{"compound": "alpha-Cr", "method": "vdW-DF-cx", "V/N [Å³ per atom]": 11, "experiment": "volume = 11.99 Å³/atom (diffraction)"}
{"compound": "B1 LiBr", "method": "revPBE", "isotropic shear modulus [GPa]": 13.4, "isotropic modulus of elasticity E [GPa]": 33.5, "isotropic Poisson's ratio": 0.248, "C11 [GPa]": 33.8, "C12 [GPa]": 16.3, "C13 [GPa]": 16.3, "experiment": "shear modulus = 14.7 GPa (rock salt, 300 K, Hill average of single-crystal elastic constants, ultrasonic pulse), Young's modulus = 37.67 GPa (NaCl structure, polycrystal, 298 K, Voigt-Reuss-Hill average of single-crystal constants, from single-crystal elastic constants), Poisson's ratio = 0.253 (rock salt, 295 K, Hill average of single-crystal elastic constants, ultrasonic pulse), C11 = 39.4 GPa (300 K), C12 = 18.8 GPa (rock salt, single crystal)"}
{"compound": "OsCa3LiO6", "space_group": "No. 167", "method": "RPBE", "spin magnetic moment μ_S on the osmium atom [μB]": 1.29, "experiment": "ordered moment = 2.2 μB (for Os, neutron powder diffraction)"}
{"compound": "Fe2P-type Pt2Ge", "space_group": "No. 189", "method": "LAK", "V/N [Å³ per atom]": 16}